We ran HSE06 on tetragonal RbNaCdTe$_{2}$ [I$\bar{4}$m2] and found that its volume is 35.5 Å³/atom.
When rhombohedral ScSbCr$_{2}$O$_{6}$ [R3] is calculated with HISS (remark: not the ground state; doubtful), the hole mass (harmonic mean over directions) is 3.549 m_e.
We ran optB88-vdW on Na2InRhCl6 [R3] (on the lattice of Na2LiRhCl6) and found that its net magnetic moment is 0.20 μB/atom.
When hexagonal PtPd [P$\bar{6}$m2] is calculated with PBEsol, the formation energy is 0.01 eV/atom.
When monoclinic LaCuSnS$_{3}$ [P2$_{1}$/m] is calculated with SevenNet-l3i5 (machine-learned potential) (remark: doubtful: it relaxed to a cell whose proportions differ from the given one's by over 8%), the bulk modulus is 34 GPa.
We ran WC on hexagonal NaBeAs [P$\bar{6}$m2] (remark: doubtful: it includes the strain energy of another functional's geometry) and found that its energy relative to the P63/mmc structure is 20.93 meV/atom.
When triclinic Ca$_{3}$Hf$_{3}$Sb$_{2}$P$_{4}$ [P$\bar{1}$] is calculated with PET-MAD-S 1.6 (machine-learned potential) (remark: without LO-TO splitting), the highest zone-center phonon frequency is 327 cm-1.
We ran PBEsol on monoclinic Ba$_{2}$ReH$_{7}$ [Cm] ((001) plane strained biaxially by -0.8%) and found that its energy relative to the unstrained cell is 0.411 meV/atom and its mean in-plane stress, positive in tension is -0.592 GPa.
When monoclinic Sc$_{4}$Ga$_{3}$Si$_{5}$ [Cm] is calculated with r2SCAN, the lowest optical phonon at the zone centre (negative if imaginary) is 87.86 cm⁻¹.
We ran r2SCAN on stannite Ag$_{2}$ZnSnS$_{4}$ and found that its calculated band gap is 0.67 eV.
When hexagonal ZrS$_{2}$ [P6$_{3}$mc] ((0001) plane strained biaxially by -3%) is calculated with HSE06+D3, the volume is 22.4 Å³/atom.
When CrMo3Ru2 [R-3m] is calculated with PBEsol, the bulk modulus is 267 GPa.
When hexagonal LaNi$_{2}$Al$_{3}$ [P6/mmm] is calculated with r2SCAN, the formation energy is -0.61 eV/atom.
We ran r2SCAN on triclinic Li$_{2}$Sr$_{2}$BrCl$_{5}$ [P1] and found that its volume is 25.8 Å³/atom.
We ran PET-OMat-S (machine-learned potential) on orthorhombic Pt$_{2}$Pd$_{2}$Cd [Immm] and found that its highest zone-centre vibration of the computed cell is 200.5 cm⁻¹.
We ran SCAN on monoclinic BaSrCdB$_{2}$O$_{6}$ [Cm] (remark: doubtful: it includes the strain energy of another functional's geometry) and found that its formation energy is -2.75 eV/atom.
We ran r2SCAN on monoclinic BaSbAsBi [Cm] and found that its mean distance from As to its 2 nearest neighbours is 2.694 Å and its mean distance from Sb to its 2 nearest neighbours is 2.780 Å.
When In2Al3P4Sb [Cm] is calculated with MACE-MPA-0 (machine-learned potential), the bulk modulus is 77 GPa.
When KBaSb [F-43m] is calculated with WC, the mean electron effective mass is 0.22 m_e.
When GeBi4Te7 [P-3m1] (-2.4% uniaxial strain along [11-20], other dimensions held) is calculated with evGW0@PBEsol, the calculated smallest direct gap is 0.705 eV. Experimentally, unstrained GeBi4Te7 (P-3m1) has a band gap of 0.22 eV (0 K, intrinsic conductivity against temperature).
We ran WC on rhombohedral In$_{2}$Ga$_{3}$P$_{2}$Sb$_{3}$ [R3m] and found that its calculated band gap is 0.00 eV.
We ran PBEsol on orthorhombic Ag$_{2}$ZnSiSe$_{4}$ [Pmn2$_{1}$] and found that its elastic Debye temperature is 212.3 K and its hole mass (harmonic mean over directions) is 0.238 m_e.
We ran PBEsol on cubic Ba$_{2}$LuPdO$_{6}$ [Fm$\bar{3}$m] and found that its Poisson's ratio (Hill average) is 0.271, its longitudinal speed of sound in a polycrystal is 5.695 km/s, its transverse speed of sound in a polycrystal is 3.195 km/s and its elastic Debye temperature is 440.4 K.
We ran HSE06 on Hf2Ti2O [P4/mmm] (+2% uniaxial strain along [110]) and found that its volume is 16.3 Å³/atom.